Computed values

PET-OMat-S (machine-learned potential) run on rock-salt PbSe (Fm-3m) finished: shear modulus (Hill average) = 22.48 GPa, Young's modulus (Hill average) = 57.33 GPa, elastic constant C11 = 106.0 GPa, elastic constant C12 = 10.79 GPa, elastic constant C44 = 12.88 GPa, Poisson's ratio (Hill average) = 0.275 [experiment: shear modulus 26.2 GPa (isotropic average of measured elastic constants), Young's modulus 66.9 GPa (clausthalite), C11 124 GPa (300 K), C12 19.3 GPa (300 K), C44 15.9 GPa (300 K), Poisson's ratio 0.29 (rock salt, ultrasonic sound velocity)]
r2SCAN run on Y3Sc2In3N8 (Cm), +3% biaxial strain in the (010) plane finished: longest distance from In to its first shell of neighbours = 2.503 Å, strain normal to the (010) plane = -1.439 %
PET-MAD-S 1.6 (machine-learned potential) run on high quartz (O2Si), +1% isotropic strain within the (0001) plane finished: volume = 13.8 Å³/atom [experiment: unstrained O2Si (P6222): volume 13.23 Å³/atom (diffraction)]
PBE+D3 run on Al4Ba (I4/mmm), +1.5% isotropic strain within the (001) plane (remark: without LO-TO splitting) finished: highest zone-center phonon = 324 cm-1